Computed values

Formula  Symmetry  Case  observed  Theory  Result
cubic CsRbSnCl$_6$  F$\bar{4}$3m  -  -  GGA-PBEsol  mean high-frequency relative permittivity 2.968; long-wavelength index of refraction (isotropic average) 1.723; double refraction (n$_e$ − n$_o$) 0.000
CdZnSSe  P3m1  neutral Cd vacancy (next to 3 S and 1 Se), 32-atom cell, from the pure elements  -  GGA-PBE  E$_{form}$ 3.42 eV
indium(III) phosphide (InP)  -  (110) slab, 12.6 Å film  surface energy = 0.86 J/m² (single crystal, (110) face, indentation bend fracture)  SevenNet-l3i5 (machine-learned potential)  γ$_{surf}$ 0.57 J m⁻²
rhombohedral Pb$_2$CGe  R3m  -  -  GGA-PBEsol  electronic DOS in a window of about ±0.2 eV centered on the Fermi energy 0.258 states/eV per atom; average Fermi velocity 5.714 10⁵ m/s
monoclinic Pt$_2$Ni$_2$Ga$_3$Al$_3$  Pm  -  -  GGA-PBE  formation energy -0.64 eV/atom
orthorhombic Zr$_3$RhCu$_2$  Cmmm  -  -  GGA-PBEsol  cell length a 4.532 angstrom; b-axis lattice constant 13.57 angstrom; unit-cell edge length c 3.305 angstrom; density 8.229 g/cm^3; average nearest-neighbor distance ⟨d$_{NN}$⟩ 2.776 angstrom; separation of the closest pair of atoms 2.767 angstrom
trigonal Ga$_4$N$_2$PAs  P3m1  neutral V$_\text{Ga}$ center (next to 3 As and 1 P), 32-atom cell  -  GGA-PBE  electronic DOS in a window of about ±0.4 eV centered on the Fermi energy 0.139 states/eV per atom
trigonal In$_2$AlSb$_2$As(11$\bar{2}$0)  P3m1  8.9 Å film  -  LDA  calculated electronic band gap 0.88 eV
gallium(III) phosphide (GaP)  -  -  shear modulus = 56 GPa (polycrystal, 298 K), Young's modulus = 140 GPa, C11 = 140.5 GPa (quoted from Yogurtcu et al. 1981), C12 = 62.5 GPa (cubic, single crystal), C44 = 70.33 GPa (single crystal, 300 K)  GFN1-xTB (tight binding)  shear modulus (VRH average) 34.14 GPa; Hill Young's modulus E$_H$ 87.99 GPa; elastic stiffness coefficient c$_{11}$ 102.2 GPa; elastic stiffness coefficient c$_{12}$ 52.89 GPa; elastic stiffness coefficient c$_{44}$ 42.43 GPa; largest normal-mode wavenumber at the simulation cell's Brillouin-zone center 314.2 1/cm
monoclinic RbAuI$_3$(100)  C2/m  11.7 Å film  -  rVV10  CBM depth below vacuum 4.45 eV
TiNb2TaC4  P2/m  neutral Ta vacancy, 32-atom cell, from the pure elements  -  r²SCAN  E$_{form}$ 5.32 eV
trigonal Al$_2$PAs  P3m1  neutral V$_\text{As}$ center (site 2 of 3), 48-atom cell, from the pure elements  -  r²SCAN  E$_{form}$ 4.38 eV